Calculated properties

Compound	Symmetry	System	Theory	Remark	Theoretical energy band gap [eV]	expt.
LiLa2FeO6	R-3	under biaxial strain of +2.4% in the (0001) plane	r2SCAN meta-GGA	doubtful: two programs disagree under PBEsol	1.07	-
ZrO2	Pca21	-	GGA-PBE	-	3.84	ZrO2 (phase not stated): band gap 5.8 eV
Li2AgF4	Cmmm	-	r2SCAN meta-GGA	-	0.00	-
KYSn2O6	I-42m	-	HSE06@PBE	-	3.49	-
rock-salt CdS	-	-	GGA-PBE	-	0.25	CdS (wurtzite, P63mc): band gap 2.42 eV (at Γ)
PbCdSeTe	R3m	-	RPBE	-	0.27	-
Th3Pb2	P4/mbm	-	r²SCAN+SOC	-	0.00	-
cubic Rb2S	-	-	DFT-LDA	-	1.79	-
Mg3S2Se	Immm	-	GGA-PBE	-	2.01	-
CsCl-type IrAl	-	-	SCAN	-	0.00	-
GeSi2N4	Imma	+1.2% uniaxial strain along [100]	GFN1-xTB (tight binding)	-	1.22	-
PdCo2Ni	P21/m	under biaxial strain of +1% in the (100) plane	GGA-PBEsol	-	0.00	-
2H-GaP	-	-	GGA-PBEsol	-	1.29	GaP (P63mc): band gap 2.19 eV (nanostructure, film, 10 K, photoluminescence excitation)
Tl2InSbS4	P-42m	-	GGA-PBE	-	0.99	-
Al3AsSb2	Cc	-	SCAN	-	1.41	-
Li2BiNbO6	Amm2	+3% strain along [010], no Poisson relaxation	B3LYP	-	2.12	-
CsK2	P63/mmc	under biaxial strain of -1% in the (0001) plane	GGA-PBEsol	-	0.00	-
KSnS2	R-3m	+2% uniaxial strain along [0001]	GGA-PBEsol	-	0.00	-
Cr2O3	R-3c	+2% biaxial strain in the (10-10) plane	HSE06 hybrid DFT	-	4.37	unstrained Cr2O3 (eskolaite, R-3c): band gap 3.5 eV
Ta2Se	P4/nmm	-	r²SCAN+rVV10	-	0.00	band gap 0 eV (a metal, no gap)
AlGa3SbP3	R3m	cell parameters taken from AlGa3AsP3	GGA-PBEsol	-	0.39	-
zinc-blende GaN	-	-	B3LYP	-	3.27	band gap 3.3 eV (zincblende, 0 K)
VN	P63mc	-	optB88-vdW	-	0.00	VN (NaCl type, Fm-3m): band gap 0 eV (a metal, no gap)
MgO	-	-	GW (G0W0 from LDA)	-	7.19	band gap 7.5 eV (cubic)